DFT results

Q: What does r2SCAN give for a Ge atom occupying a Ga lattice site (Ge_Ga) in zinc-blende gallium phosphide (12.5% Ge substitution)?
A: The lattice constant a is 5.466 Å, the mean distance from the doped site to its 4 nearest neighbours is 2.402 Å and the change in volume per atom is 0.812 %.

Task: estimate the PBE result for Sr2SeS (P4/nmm).
Answer: lattice constant a 4.376 Å and lattice constant c 24.71 Å

Q: What does r2SCAN give for a F atom occupying an O lattice site (F_O) in rutile hafnium oxide (12.5% F substitution)?
A: The lattice constant a is 4.888 Å, the lattice constant c is 3.194 Å, the mean distance from the doped site to its 3 nearest neighbours is 2.288 Å and the change in volume per atom is 2.552 %.

Q: What does PBEsol give for S substituting for P in InAlPAs (R3m) (under +3% of biaxial strain in the (0001) plane (on the ordered crystal's own axes), 1 in 7)?
A: The lattice constant a is 4.195 Å, the lattice constant c is 19.74 Å, the mean distance from the doped site to its 4 nearest neighbours is 2.597 Å and the change in volume per atom is 0.002 %.

Task: estimate the rev-vdW-DF2 result for GeSb2Se2Te2 (R3m).
Answer: lattice constant a 4.161 Å and lattice constant c 39.97 Å

Task: estimate the PBEsol result for LaSi₂TaO₈ (I4̄m2, no. 119).
Answer: lattice constant a 6.864 Å, lattice constant c 5.987 Å, density 5.934 g/cm³, mean distance to the nearest neighbour 1.744 Å and mean distance from Si to its 4 nearest neighbours 1.648 Å

Task: estimate the PBE result for Ti₄C₃N (Pm3̄m, no. 221).
Answer: lattice constant a 4.309 Å

Q: What does PBEsol give for Ni substituting for Ir in LiBeIrCu (F-43m) (25% Ni)?
A: The lattice constant a is 5.492 Å, the mean distance from the doped site to its 8 nearest neighbours is 2.366 Å and the change in volume per atom is -1.456 %.

Task: estimate the PBE result for ordered Mg₀.₂₅Zn₀.₇₅S₀.₅Te₀.₅ (P3m1, no. 156).
Answer: lattice constant a 4.171 Å, lattice constant c 13.53 Å, density 4.396 g/cm³, mean distance to the nearest neighbour 2.497 Å and shortest distance between two atoms 2.355 Å

Q: What does PBE+D3(BJ) give for a Ta atom occupying a Hf lattice site (Ta_Hf) in HfSSe (P3m1, no. 156) (sublattice concentration 1/9)?
A: The lattice constant a is 3.618 Å, the lattice constant c is 5.932 Å, the mean distance from the doped site to its 6 nearest neighbours is 2.542 Å and the change in volume per atom is -2.005 %.

Q: What does PBE give for a Mn atom occupying a Fe lattice site (Mn_Fe) in CsCl-type iron rhodium (25% Mn substitution)?
A: The lattice constant a is 3.026 Å, the mean distance from the doped site to its 8 nearest neighbours is 2.620 Å and the change in volume per atom is 1.380 %.

Task: estimate the PBE result for η-AuSn₄ (Ccce, no. 68).
Answer: lattice constant a 6.670 Å, lattice constant b 11.97 Å, lattice constant c 6.552 Å, density 8.533 g/cm³, mean distance to the nearest neighbour 2.906 Å and mean distance from Au to its 8 nearest neighbours 2.922 Å
Measurements on it find a = 6.547, b = 11.757, c = 6.496 Å (X-ray diffraction, on the paper's own axes). Measurements on AuSn4 (η, PtSn4 type, Aea2) find a density of 9.2 g/cm³.

Task: estimate the rev-vdW-DF2 result for an As atom occupying a Te lattice site (As_Te) (next to 3 Ti) in TiMoSe₂Te₂ (P3m1, no. 156) (sublattice concentration 1/8).
Answer: lattice constant a 3.466 Å, lattice constant c 13.33 Å, mean distance from the doped site to its 3 nearest neighbours 2.641 Å and change in volume per atom -1.960 %

Q: What does PBE give for a Se atom occupying a Br lattice site (Se_Br) in potassium bromide (R3̄m, no. 166) (1-in-16 doping, with -2.4% equibiaxial strain parallel to (111))?
A: The lattice constant a is 4.611 Å, the lattice constant c is 11.93 Å, the mean distance from the doped site to its 6 nearest neighbours is 3.352 Å and the change in volume per atom is 0.561 %.

Q: What does LDA give for Sr₂HfRuO₆ (I4/m, no. 87)?
A: The lattice constant a is 5.558 Å and the lattice constant c is 7.980 Å.

Task: estimate the r2SCAN result for an As atom occupying a Ge lattice site (As_Ge) (next to 2 Ge and 2 Si) in ordered Ge₀.₄Si₀.₆ (P1̄, no. 2) (sublattice concentration 1/16).
Answer: lattice constant a 3.895 Å, lattice constant b 5.536 Å, lattice constant c 10.33 Å, mean distance from the doped site to its 4 nearest neighbours 2.465 Å and change in volume per atom -0.208 %

Q: What does PBEsol give for copper germanium selenide (Cc, no. 9)?
A: The lattice constant a is 6.759 Å, the lattice constant b is 11.77 Å, the lattice constant c is 6.804 Å, the density is 5.679 g/cm³, the mean distance to the nearest neighbour is 2.376 Å and the β of the conventional cell is 109.3 °.
In experiments on it, a = 6.77, b = 11.862, c = 6.771 Å (single crystal, 293 K, single-crystal X-ray diffraction, on the paper's own axes). In experiments on Cu2GeSe3 (tetragonal), the density is 5.57 g/cm³ (300 K).

Task: estimate the PBE result for a sheet of PdTa2S2Se4.
Answer: lattice constant a 3.358 Å, lattice constant b 9.561 Å, mean distance to the nearest neighbour 2.490 Å, height between the outermost atoms 3.723 Å and mean distance from Pd to its 4 nearest neighbours 2.448 Å

Q: What does PBE give for a Ru atom occupying a Ga lattice site (Ru_Ga) (site 1 of 3) in ordered In₀.₅Ga₀.₅P (P3m1, no. 156) (sublattice concentration 1/9)?
A: The lattice constant a is 4.053 Å, the lattice constant c is 19.83 Å, the mean distance from the doped site to its 4 nearest neighbours is 2.294 Å and the change in volume per atom is -0.410 %.

Q: What does r2SCAN give for a Mg atom occupying an Ag lattice site (Mg_Ag) in SrAgAs (P6₃/mmc, no. 194) (sublattice concentration 1/8)?
A: The lattice constant a is 4.557 Å, the lattice constant c is 8.382 Å, the mean distance from the doped site to its 3 nearest neighbours is 2.581 Å and the change in volume per atom is 0.849 %.

Q: What does PBEsol give for substitutional P (P_Si) in silicon (R3̄m, no. 166) (-2% equibiaxial strain parallel to (111), P doping level 12.5%)?
A: The lattice constant a is 3.766 Å, the lattice constant c is 9.422 Å, the mean distance from the doped site to its 4 nearest neighbours is 2.327 Å and the change in volume per atom is -0.880 %.

Task: estimate the PBEsol result for TiCo (Pm3̄m, no. 221).
Answer: lattice constant a 2.937 Å, density 7.002 g/cm³, mean distance to the nearest neighbour 2.543 Å and shortest distance between two atoms 2.543 Å
When it is measured, a = 2.986 Å (CsCl type).

Q: What does PBEsol give for a two-dimensional crystal of HfSnSe₄?
A: The lattice constant a is 3.698 Å, the lattice constant b is 6.655 Å, the mean distance to the nearest neighbour is 2.672 Å, the height between the outermost atoms is 3.178 Å and the mean distance from Hf to its 6 nearest neighbours is 2.665 Å.

Task: estimate the PBEsol result for a Cl atom occupying an I lattice site (Cl_I) in Ta₂Se₈I (I422, no. 97) (sublattice concentration 1/4).
Answer: lattice constant a 9.364 Å, lattice constant c 12.75 Å, mean distance from the doped site to its 4 nearest neighbours 3.078 Å and change in volume per atom -1.135 %